HfSn2SiO8 (Immm) was studied in HSE, where its computed maximum gap around the Fermi energy equals 4.020 eV and its computed highest occupied to lowest unoccupied eigenvalue gap equals 4.020 eV. A (11-20)-oriented surface of RbTlI2 (rubidium thallium iodide) (No. 160) (12.3 Å film) was studied in HISS, where its computed E_gap equals 3.8 eV. The Ag_Ru defect (next to 8 Al, 1 Ni and 5 Ru) in intermetallic TaRu3Ni3Al5 (No. 99) (1 in 12) was studied in BEEF-vdW, where its near-Fermi-level density of states (DOS, window half-width ≈ 0.4 eV) equals 0.514 states/eV per atom. Sn2NbZrTe2Se6 (No. 6) was studied in LDA, where its computed E_gap equals 0.0 eV. Within LDA, intermetallic TiAuAl2 (No. 123) is found to have a near-Fermi-level density of states (DOS, window half-width ≈ 0.4 eV) of 0.485 states/eV per atom. Sn substituting for Sb in U3Pd3Sb4 (I-43d) (1 in 16) was studied in LDA, where its total spin moment ms of the cell equals 23 Bohr magnetons and its max. atomic spin moment ms equals 1.889 Bohr magnetons. The As_S defect in KInS (potassium indium sulfide) (No. 63) (1 in 12) was studied in r²SCAN, where its lattice parameter a equals 3.982 Å, its unit-cell edge length b equals 14.99 Å, its cell length c equals 6.041 Å, its mean distance between the dopant and its 2 nearest neighbours equals 2.591 Å and its volume change per atom equals 0.993 %. Within GGA-PBEsol, the V_As[0] defect in AlB2PAs2 (No. 44) (30-atom cell) is found to have a total spin moment ms of the cell of 1 Bohr magnetons and a max. atomic spin moment ms of 0.123 Bohr magnetons. In2GaAl3P6 (indium gallium aluminum phosphide) (No. 6) was studied in GGA-PBEsol, where its computed maximum gap around the Fermi energy equals 1.410 eV and its computed highest occupied to lowest unoccupied eigenvalue gap equals 1.410 eV. When SrI2 (Pbca) is measured, the volume is 41.18 Å³/atom (diffraction). Within r2SCAN+D3(BJ), SrI2 (strontium iodide) (No. 166) is found to have a volume per atom of 46 Å3/atom. The Pd_Co defect in Co2ZrSi2 (cobalt zirconium silicide) (No. 139) (1 in 10) was studied in N12, where its near-Fermi-level density of states (DOS, window half-width ≈ 0.4 eV) equals 0.607 states/eV per atom. Within BEEF-vdW, intermetallic Ta5Pt (No. 12) is found to have a near-Fermi-level density of states (DOS, window half-width ≈ 0.2 eV) of 0.674 states/eV per atom. Within HSE, ordered Ga0.5Al0.5As0.5Sb0.5 (No. 8) is found to have a computed maximum gap around the Fermi energy of 1.078 eV and a computed highest occupied to lowest unoccupied eigenvalue gap of 1.078 eV. The Bi_Se defect (next to 3 Ti) in MoTiSe2Te2 (No. 156) (1 in 8) was studied in r2SCAN+rVV10, where its substitutional energy equals 2.6 eV. Within r²SCAN, intermetallic La2Ru2Al (No. 15) is found to have a lattice parameter a of 10.21 Å, a unit-cell edge length b of 5.955 Å, a cell length c of 7.850 Å, a ρ_calc of 7.563 g/cc, a ⟨dNN⟩ of 2.587 Å and an interaxial angle β in the conventional cell of 111.1 degrees. The (110) surface of Ti4FeRh (P4/mmm) (6.4 Å film) was studied in GGA-PBEsol, where its surface energy σ equals 2.3 J m⁻².